Simulation summary

| compound | symmetry | case | experiment | functional | result |
|---|---|---|---|---|---|
| TaSbO5 | Cmmm | - | - | r2SCAN+rVV10 | energy of formation -2.02 eV per atom |
| h-BN | P63/mmc | -2% uniaxial strain along [11-20] | BN (hexagonal (layered), P63/mmc): smallest direct gap 6.42 eV (film, 300 K, photocurrent excitation spectroscopy) | GW (G0W0 from PBEsol) | calculated smallest direct gap 5.193 eV |
| monoclinic Tl5Sb4Bi | Cm, no. 8 | - | - | PBEsol | volume 37.5 Å³ per atom |
| MoReS4 | - | two-dimensional structure | - | PBE | work function 4.47 eV |